Calculated properties

DFT (LDA) predicts that a 2D sheet of BiSbTe3 (+0.5% in-plane biaxial strain) has an electron affinity of 4.64 eV.

When HgTe (F-43m) is measured, the band gap is 0 eV (a semimetal, at an unstated temperature). GW (G0W0 from PBE) predicts that mercury(II) telluride (space group No. 154) has a calculated smallest direct gap of 0.909 eV.

DFT-PBE gives Sn5MgO6 (space group No. 8) (under uniaxial strain of +0.8% in the [010] direction) a hole mass (harmonic mean over directions) of 1.090 m_e, an energy relative to the unstrained cell of 0.471 meV/atom and a uniaxial stress, positive in tension of 1.205 GPa.

DFT-PBE gives MnPTe3 (space group No. 12) a density of states within about 0.2 eV of the Fermi level of 0.547 states/eV per atom, a spin polarisation near the Fermi level of 28.25 % and a largest spin moment on one atom of 4.037 μB.

DFT (LDA) gives CuAu-I Ga0.5Al0.5As (under uniaxial strain of +1% in the [001] direction) a lattice constant a of 3.970 Å, a lattice constant c of 5.680 Å, a density of 4.573 g/cm³, a mean distance to the nearest neighbour of 2.440 Å, a shortest distance from Al to its first shell of neighbours of 2.443 Å and a longest distance from Al to its first shell of neighbours of 2.443 Å.

DFT-PBE predicts that Sc5N4P (space group No. 87) has a lattice constant a of 7.388 Å, a lattice constant c of 4.761 Å, a density of 3.985 g/cm³, a mean distance to the nearest neighbour of 2.208 Å, a shortest distance from P to its first shell of neighbours of 2.380 Å and a longest distance from P to its first shell of neighbours of 2.508 Å.

When SnO2 (P42/mnm) is measured, the volume is 11.97 Å³/atom (diffraction). PET-OMat-S+D3(BJ) (machine-learned potential) gives alpha-PbO2-type SnO2 (space group Pbcn) a volume of 12.2 Å³ per atom.

HSE06@PBE predicts that sodium trifluorozincate (space group No. 62) ((001) biaxial strain, ε∥ = +3%, ε⊥ = 0) has a calculated band gap of 6.17 eV.

DFT-PBE gives ordered Mg0.25Zn0.75O (space group No. 8) a volume of 12.4 Å³ per atom.

As measured, unstrained Ta2O5 (phase not stated) has a density of 8.2 g/cm³ (given as specific gravity). DFT-PBE gives Ta2O5 (space group Pmmn) (+0.75% biaxial strain in the (010) plane) a lattice constant a of 3.899 Å, a lattice constant b of 13.04 Å, a lattice constant c of 3.934 Å, a density of 7.335 g/cm³, a mean distance to the nearest neighbour of 1.915 Å and a shortest distance from Ta to its first shell of neighbours of 1.864 Å.

PET-OMat-S (machine-learned potential) predicts that Ni3Al2 (space group P4/mmm) (+2.25% biaxial strain in the (001) plane) has an energy relative to the unstrained cell of 4.516 meV/atom and a mean in-plane stress, positive in tension of 3.029 GPa.

DFT (LDA) predicts that ZnCuO2 (space group No. 115) ((001) biaxial strain, ε∥ = +3%, ε⊥ = 0) (remark: doubtful) has an energy relative to the unstrained cell of 19.65 meV/atom.

DFT-r2SCAN predicts that ordered Sn1.5Ge1.5As4 (space group No. 166) (P = 1 GPa) has a density of states within about 0.4 eV of the Fermi level of 0.500 states/eV per atom.

DFT-PBE gives Fe4Mn8B (space group No. 227) a largest spin moment on one atom of 2.620 μB.

AM05 gives ScNbPt2 (space group Amm2) (remark: doubtful: it includes the strain energy of another functional's geometry) a formation energy of -0.83 eV per atom.

MACE-MPA-0 (machine-learned potential) predicts that ordered Ga1.5Al0.5S3 (space group No. 146) has an elastic constant C44 of 15.17 GPa, a Poisson's ratio (Hill average) of 0.379, a longitudinal speed of sound in a polycrystal of 5.572 km/s, a transverse speed of sound in a polycrystal of 2.463 km/s and an elastic Debye temperature of 312.7 K.

rev-vdW-DF2 gives PbCdO2 (space group No. 99) a volume of 17.8 Å³ per atom.

WC gives PbSbAsO6 (space group No. 149) ((0001)-plane biaxial strain: +2%) an energy relative to the unstrained cell of 9.528 meV/atom and a mean in-plane stress, positive in tension of 5.422 GPa.

In experiments on LiNbO3 (hexagonal, R3c), the formation enthalpy is -1365.2 kJ/mol (298 K). RPBE predicts that lithium metaniobate (space group No. 12) (remark: doubtful: it includes the strain energy of another functional's geometry) has a formation energy of -2.44 eV per atom.

In experiments on SnPbS2 (teallite, Pnma), the density is 6.36 g/cm³ (measured on mineral). DFT-PBEsol predicts that SnPbS2 (space group No. 166) ((11-20)-plane biaxial strain: +0.5%) has a lattice constant c of 20.28 Å, a density of 6.521 g/cm³, a mean distance to the nearest neighbour of 2.896 Å, a shortest distance from S to its first shell of neighbours of 2.879 Å, a longest distance from S to its first shell of neighbours of 2.960 Å and a strain normal to the (11-20) plane of -0.376 %.

HSEsol predicts that Au2SbAsO8 (space group C2) has a calculated band gap of 3.39 eV.

SevenNet-0 (machine-learned potential) gives TiSiC2 (space group P3m1) a bulk modulus of 217 GPa.

PET-MAD-S 1.6 (machine-learned potential) gives ZnPbTe2 (space group No. 140) a volume of 28.8 Å³ per atom.

PET-OMat-S (machine-learned potential) predicts that Pt2ZnSe3 (space group P-3m1) has an elastic constant C44 of 14.14 GPa, a Poisson's ratio (Hill average) of 0.356, a longitudinal speed of sound in a polycrystal of 3.131 km/s, a transverse speed of sound in a polycrystal of 1.481 km/s and an elastic Debye temperature of 182.3 K.